Calculated properties

LDA run on monoclinic Ti5VN6 (C2/m), (100) slab, 6.3 Å thin film finished: WF = 3.2 eV
r2SCAN run on trigonal TiSSe (P3m1), freestanding sheet, 2-layer (remark: doubtful) finished: WF = 5.6 eV
PBE run on orthorhombic BaSn (Cmcm), (001) slab, 11.8 Å thin film finished: WF = 3.0 eV
PBE run on CrMoN2 (P63/mmc), (10-10) surface, 12.0 Å film (remark: doubtful) finished: WF = 4.8 eV
PW91 run on orthorhombic HfPtGe2 (Pmn2_1), (100) slab, 7.6 Å thin film finished: WF = 4.4 eV
PBE run on rhombohedral Ti2CO (R-3m), (10-10) slab, 3.5 Å thin film finished: WF = 2.7 eV
PBEsol run on Fe3Sn (P63/mmc), (0001) surface, 4.3 Å film finished: WF = 4.6 eV
vdW-DF2 run on monoclinic WMo2 (C2/m), (010) slab, 4.4 Å thin film finished: WF = 4.2 eV
PBEsol run on orthorhombic Zr3TiN2 (Amm2), (010) slab, 7.7 Å thin film finished: WF = 3.4 eV
PBEsol run on TaC, (001) film, about 11 Å thick, with Nb for the outermost Ta finished: WF = 3.7 eV
HSE06 run on TiSnSeS3, sheet (remark: doubtful: the step to a band edge, which was taken from another method's bands, may not hold here) finished: WF = 6.1 eV
PBEsol+D3 run on cubic strontium hexaboride (SrB6) (Pm-3m), (110) slab, 8.9 Å thin film finished: WF = 4.9 eV; vs experiment: SrB6 (Pm-3m): work function = 2.67 eV (Richardson constant 0.14 A/cm2K2)
LDA run on hexagonal gold monosulfide (AuS) (P6_3mc), (10-10) slab, 13.2 Å thin film finished: WF = 6.0 eV
PBE run on PtTe2 (P-3m1), (10-10) surface, 14.0 Å film finished: WF = 4.9 eV; vs experiment: PtTe2 (1T, P-3m1): work function = 4.65 eV (single crystal, (001) face, ultraviolet photoelectron spectroscopy)
PBE run on In2CO (P3m1), (11-20) surface, 5.6 Å film (remark: doubtful) finished: WF = 4.7 eV
r2SCAN run on titanium diselenide (TiSe2), scandium atom occupying a titanium lattice site in a sheet, Sc doping level: 14.3% finished: WF = 6.0 eV
LDA run on trigonal tellurium, (10-11) slab, 9.5 Å thin film finished: WF = 4.7 eV; vs experiment: Te (P3121): work function = 4.7 eV (polycrystal, preferred literature value)
r2SCAN run on trigonal AgPd2AuSn2 (P-3m1), (10-10) slab, 12.1 Å thin film (remark: doubtful: the cells may differ in a second way, such as a distortion that only some of them made, so their differences needn't come from the stated change) finished: WF = 4.5 eV
PBE run on LaGeSi (I-4m2), (100) surface, 8.6 Å film finished: WF = 3.1 eV
PBE run on CoFe, (110)-oriented slab, thickness ≈ 8 Å, Ti substituted for the outermost Fe finished: WF = 4.3 eV
LDA run on tetragonal WGeSi (I4mm), (110) slab, 11.5 Å thin film finished: WF = 4.5 eV
PBE run on Pt2Mo-type VNi2 (Immm), (110) slab, 10.2 Å thin film finished: WF = 4.5 eV
PBE run on rhombohedral Y2PtPdBi2 (R3m), (11-20) slab, 9.4 Å thin film finished: WF = 3.2 eV
PBEsol run on Ta3B2, (100)-oriented slab, thickness ≈ 9 Å, Mo substituted for the outermost Ta finished: WF = 4.5 eV
optB88-vdW run on PtSn, (10-10) film, about 7 Å thick finished: WF = 4.3 eV
PBE+D3 run on SiAl2 (P-3m1), (10-10) surface, 17.2 Å film finished: WF = 4.4 eV
PBE run on AuCd, (11-20)-oriented slab, thickness ≈ 8 Å, Tl substituted for the outermost Cd finished: WF = 4.0 eV
r2SCAN run on tetragonal PtPdSi (I-4m2), (100) slab, 4.0 Å thin film finished: WF = 5.2 eV
PBEsol run on tetragonal HfTi2N3 (I4/mmm), (110) slab, 6.5 Å thin film finished: WF = 2.6 eV
revPBE run on orthorhombic ZrTiN2 (Pmmn), (100) slab, 6.2 Å thin film finished: WF = 2.6 eV
WC run on rhombohedral dimolybdenum nitride (Mo2N) (R-3m), (10-11) slab, 7.4 Å thin film finished: WF = 3.7 eV; vs experiment: Mo2N (phase not stated): work function = 5.33 eV
r2SCAN run on monoclinic Nb2WMo2 (C2/m), (110) slab, 8.5 Å thin film finished: WF = 4.2 eV